Crystal & Symmetry & System & Theory & Result & measured \\
\hline
B2S2O9 & C2, monoclinic & - & HSE06+D3 & cell parameter a 7.770 Å; unit cell dimension b 4.190 Å; lattice parameter c 8.670 Å; mass density 2.711 g/cm³; mean distance to the closest neighbouring atom 1.434 Å; cell angle beta (conventional cell) 94.45 deg & a = 7.76, b = 4.166, c = 8.613 Å (quoted from Logemann and Wickleder, on the paper's own axes) \\
BiAsSe3 & P21/m, monoclinic & - & PBEsol+D3(BJ) & directionally averaged hole effective mass (harmonic mean) 0.456 mₑ & - \\
CaCu2Sn2 & Cmcm, orthorhombic & - & r²SCAN-L & ΔHf -0.27 eV/atom & - \\
antimony trisulfide & - & two-dimensional structure, uniaxial strain εxx = -0.8%, x ∥ shortest lattice vector & PBEsol+D3 & calculated electronic band gap 1.32 eV & - \\
Sb2Se2Te & R-3m, rhombohedral & -1% axial strain in the [0001] direction & r²SCAN+D3(BJ) & strain energy Es 0.277 meV atom⁻¹; uniaxial stress σ (positive in tension) -0.311 GPa & - \\
RbPbBi & P63mc, hexagonal & - & PBE0 & calculated lowest direct band-gap energy E_dir 1.081 eV & - \\
Sr2YScAg4Zn4 & C2/m & - & HSE06 & calculated electronic band gap 0.00 eV & - \\
Sc6IrCo & I4/mmm, tetragonal & - & PBEsol & electronic DOS in a window of about ±0.2 eV centered on the Fermi energy 1.363 states/eV per atom; spin polarization near the Fermi level 8.16 %; largest local magnetic moment (spin contribution) 0.828 μ_B & - \\